DFT results

r-BN, pressurized to 1.5 GPa by HSE06+BSE => binding energy of the lowest Q = 0 exciton 0.789 eV, E$_{opt}$ (first bright exciton) 5.250 eV, refractive index at λ = 589 nm from the Bethe–Salpeter equation 2.228; vs observed: BN (hexagonal, P63/mmc) at ambient pressure: exciton binding energy 130 meV, or 0.13 eV; BN (zincblende, F-43m) at ambient pressure: refractive index 2.117 (nominally at 540-590 nm)
ZnHgPb$_{2}$O$_{6}$ [R3] by PBEsol => bulk elastic modulus 131 GPa
KNaPH [P3m1] by PBEsol => calculated direct band gap 1.488 eV
Cu3Sn2S2 [R-3m], on the lattice of Pd3Sn2S2 by r2SCAN => mean nearest-neighbour distance 2.430 Å, average nearest-neighbor distance at the 2-coordinate Cu site 2.246 Å
H2Cl3 [Fdd2] by LDA => V/N 16.9 A^3/atom
TaRu3Ge2 [P4/mmm], +1.6% uniaxial strain along [001], other dimensions held by r2SCAN => wavenumber of the lowest-lying optical phonon at the Brillouin zone centre (negative if imaginary) 74.51 cm⁻¹
MgZn$_{2}$Se$_{3}$ [P31m] by OFR2 => hole effective mass (harmonic mean over directions) 0.391 m_e
BaKAuF6 [C2] by r2SCAN-L (remark: doubtful) => electron effective mass 4.04 m_e
rock-salt PbTe by r2SCAN+rVV10 => V/N 34.2 A^3/atom; vs observed: volume 33.60 Å³/atom (diffraction)
Cd4SnS5 [I4/mmm], at 2 GPa by PBEsol (remark: without LO-TO splitting) => highest Γ-point phonon frequency 273 cm⁻¹
Al$_{5}$PAsSb$_{3}$ [R3m] by PBEsol => wavenumber of the lowest-lying optical phonon at the Brillouin zone centre (negative if imaginary) 39.27 cm⁻¹
CaInAlCl$_{6}$ [P312] by PBEsol => electron effective mass 0.81 m_e